DFT-PBEsol predicts that VZr5C2N4 [No. 187] has a lowest Γ-point phonon frequency excluding acoustic modes (imaginary reported as negative) of 70.39 cm-1, a phonon-limited in-plane resistivity ρab at 300 K of 30.17 μΩ cm, a c-axis electron-phonon resistivity at 300 K of 51.74 μΩ cm, an e-ph coupling constant of 0.302 and an electronic mean free path at T = 300 K of 7.661 nm.
HISS gives MoV [No. 221] (1 + 1 superlattice) a volume of 14 Å³/atom.
DFT-r2SCAN predicts that InGaP2 [Cmmm] (at 3 GPa) has a largest In–ligand distance in the first coordination shell of 2.554 Å and a (V − V0)/V0 of -3.853 %.
DFT-r2SCAN predicts that Mn10PbSi [C2/m] has a formation energy per atom of 0.1 eV per atom.
DFT-PBEsol predicts that YMg2Si2 [No. 123] (+1.6% biaxial strain in the (001) plane) has an electronic density of states near the Fermi level (within about 0.2 eV) of 0.347 states/eV per atom, an elastic strain energy of 4.984 meV atom⁻¹ and an avg. in-plane stress (+ = tension) of 2.449 GPa.
EAM (force field) gives Zr5Ni3 [P4/mmm] a VRH shear modulus G of 46.20 GPa, a modulus of elasticity (Hill average) of 122.6 GPa, an elastic stiffness c11 of 152.6 GPa, an elastic stiffness c12 of 91.45 GPa, an elastic stiffness c13 of 105.4 GPa and an elastic stiffness c33 of 158.9 GPa.
PET-OMAD-S (machine-learned potential) predicts that YOF [No. 62] has a volume of 13 Å³/atom. In experiments on YOF (R-3m), the volume is 13.10 Å³/atom (diffraction).
PET-OMAD-S (machine-learned potential) predicts that In2Al2P3As [R3m] (+1.5% biaxial strain in the (0001) plane) (remark: without LO-TO splitting) has a highest-frequency Γ mode without LO–TO splitting of 423 cm-1.